When brookite TiO2 (space group Pbca) is calculated with PBE, the E_f is -3.0 eV/atom. As measured, it has a formation enthalpy of -941.8 kJ/mol (brookite, 298 K).
When In7N5As2 (space group R3m) is calculated with PBEsol, the E_f is 0.1 eV/atom.
We ran r2SCAN+rVV10 on GaAl2Bi3 (space group Imm2) and found that its E_f is 0.0 eV/atom.
We ran LAK on Ba3Sr3Pb2S2 (space group P-4m2) (remark: doubtful: it includes the strain energy of another functional's geometry) and found that its E_f is -1.2 eV/atom.
When Pb3HfTi2O9 (space group Cmmm) is calculated with PBEsol, the E_f is -2.5 eV/atom.
When LaRu3Si2 (space group P6/mmm) is calculated with revTPSS, the E_f is -0.7 eV/atom.
We ran PBE+D3(BJ) on Ag3Sb (space group Pmmn) (remark: doubtful: it includes the strain energy of another functional's geometry) and found that its E_f is 0.0 eV/atom. Measurements on Ag3Sb (Pmmn) find a formation enthalpy of 0.841 kJ/mol (extrapolated from 350–500 K, at 298 K, by a solid-state galvanic cell).
When CoPdB (space group Fmmm) is calculated with PBE (remark: doubtful: it includes the strain energy of another functional's geometry), the E_f is 0.0 eV/atom.
When ordered Sn0.25Ge0.125Si0.625 (space group P3m1) is calculated with r2SCAN, the E_f is 0.2 eV/atom.
When K2SnAs2 (space group Ibam) is calculated with PBEsol+D3(BJ) (remark: doubtful: it includes the strain energy of another functional's geometry), the E_f is -0.4 eV/atom.
When ordered Ge1.5Si1.5N4 (space group P3) is calculated with PET-OMAD-S (machine-learned potential), the E_f is -0.7 eV/atom.
When TaCu (space group Pm-3m) is calculated with vdW-DF2, the E_f is 0.2 eV/atom.